Calculated properties

compound; space group; system; functional; remark; result; measured
Ge3Br2I4; P-3m1, No. 164; -; rev-vdW-DF2; without LO-TO splitting; highest-frequency Γ mode without LO–TO splitting 189 1/cm; -
Zn4S3Se; P3m1, No. 156; (0001) plane strained biaxially by +1.5%; PBEsol; -; "strain energy 3.791 meV atom⁻¹; mean in-plane stress (negative in compression) 2.147 GPa"; -
Ti2Ta2NbVC6; Amm2, No. 38; uniaxial strain ∥ [001]: -1.5%; CHGNet 0.3.0 (machine-learned potential); -; "strain energy 1.849 meV atom⁻¹; tension-positive uniaxial stress -3.873 GPa"; -
ZnCd2Se2Te; P3m1, No. 156; -; HSE06@PBE; -; computed smallest valence-to-conduction band gap at the same k-point 1.224 eV; -
Al2AsP; P-4m2; -; r²SCAN; -; "theoretical density 3.067 g/cm^3; mean nearest-neighbor separation 2.400 Å; a 3.940 Å; unit-cell edge length c 5.574 Å; avg. NN distance at the P site (4 neighbors) 2.387 Å"; -
PdCo3GeSi3; R3, No. 146; (0001) plane strained biaxially by +2%; PET-MAD-S 1.6 (machine-learned potential); -; volume 12.0 Å³/atom; -
MoSeTe; R3m, No. 160; (0001) plane strained biaxially by -1%; PBE+D3(BJ); -; "strain energy 2.718 meV atom⁻¹; mean in-plane stress (negative in compression) -1.883 GPa"; -
alpha-Li3N; -; -; PBE; -; volume 11.1 Å³/atom; volume 11.36 Å³/atom (diffraction)
Au5Sb; R32, No. 155; -; PET-OMat-S (machine-learned potential); -; volume 19.2 Å³/atom; -
HfTi3N4; R-3m; +2% uniaxial strain along [0001]; optB86b-vdW; -; computed band gap 0.00 eV; -
GeSi5N8; I-4, No. 82; -; HSE06; -; computed smallest valence-to-conduction band gap at the same k-point 5.614 eV; -
CuSbC2O6; R-3, No. 148; -; PET-MAD-S 1.6 (machine-learned potential); -; volume 11.2 Å³/atom; -
ScTe; Fm-3m, No. 225; using the ScSe cell parameters; PBEsol; -; "mean nearest-neighbor separation 2.701 Å; avg. NN distance at the Te site (6 neighbors) 2.701 Å"; -
AgMnPO4; P-1; -; PBE+U; -; "a 5.983 Å; unit-cell parameter b 6.654 Å; unit-cell edge length c 9.813 Å"; a = 5.695 Å (single crystal, single-crystal X-ray diffraction, on the paper's own axes)
ErNi9In2; P4/mbm, No. 127; -; PBE; -; "a 8.209 Å; unit-cell edge length c 4.820 Å"; a = 8.19, c = 4.801 Å (YNi9In2 type)
Si3C5; P-43m, No. 215; (001) plane strained biaxially by -0.75%; WC; without LO-TO splitting; highest-frequency Γ mode without LO–TO splitting 905 1/cm; -
ThIn4C4; I4/m, No. 87; -; r²SCAN; -; Debye temperature Θ_D from the average sound velocity 323.7 K; -
ReAl; P4/mmm, No. 123; using the MnAl cell parameters; PET-OMat-S (machine-learned potential); -; "elastic constant C11 325.2 GPa; elastic constant C12 327.9 GPa; elastic constant C13 323.2 GPa; elastic constant C33 142.6 GPa; elastic constant C44 141.0 GPa"; -
CuSn3O4; -; 2D form, ΔL/L_0 = +6% along the in-plane direction orthogonal to a shortest lattice vector, other dimensions clamped; PBEsol+D3; doubtful; electron work function 4.66 eV; -
NaLiTaNbO6; R3, No. 146; (0001) plane strained biaxially by +1.5%; vdW-DF-cx; -; computed smallest valence-to-conduction band gap at the same k-point 2.983 eV; -
InB3P4; P-43m, No. 215; -; PBEsol; doubtful; "empirical-model Hv 10.70 GPa; longitudinal acoustic velocity (polycrystalline average) 7.556 km s⁻¹; v_t (polycrystal) 4.288 km s⁻¹; Debye temperature Θ_D from the average sound velocity 580.8 K"; -
Au4InSb; F-43m, No. 216; under 4 GPa pressure; SevenNet-0 (machine-learned potential); -; volume 20.5 Å³/atom; -
CuNb2MoCo8; P-4m2, No. 115; -; PBE; -; "DOS near E_F (about ±0.4 eV) 1.392 states/eV per atom; spin polarization around the Fermi energy -30.25 %; largest atomic spin magnetic moment 1.232 μB"; -
InBSb2; R3m, No. 160; -; PBEsol; -; "DOS near E_F (about ±0.2 eV) 0.231 states/eV per atom; average Fermi velocity 4.712 10⁵ m/s"; -
Fe3Sn; Fm-3m, No. 225; -; PET-OMat-S (machine-learned potential); -; "Hill-averaged shear modulus G_H 34.15 GPa; modulus of elasticity (Hill average) 91.83 GPa; elastic constant C11 107.8 GPa; elastic constant C12 93.90 GPa; elastic constant C44 83.47 GPa; ν (Hill average) 0.345"; -
BaAl2ZrO6; R32, No. 155; -; PBEsol; -; computed band gap 3.09 eV; -
ZnO; F-43m; -; r2SCAN+D3(BJ); -; computed band gap 1.06 eV; band gap 3.27 eV (zinc blende)
CuTaO3; Cmcm, No. 63; -; MACE-MPA-0 (machine-learned potential); -; enthalpy of formation -2.10 eV per atom; -
CdZnTe2; R3m, No. 160; -; PET-OMat-S (machine-learned potential); -; volume 32.9 Å³/atom; -
Ta2NbAl6; C222; -; PET-OMat-S (machine-learned potential); -; volume 16.9 Å³/atom; -
CuAl2-type CrSb2; I4/mcm; spins alternating (001) planes; WC; -; net spin moment 0.00 μ_B/atom; CrSb2 (I4/mcm): saturation moment per atom 0.4 μB (saturation moment)
bcc Fe; Im-3m, No. 229; uniaxial strain ∥ [110]: +0.75%; SCAN; doubtful: it includes the strain energy of another functional's geometry; strain energy -1.370 meV atom⁻¹; -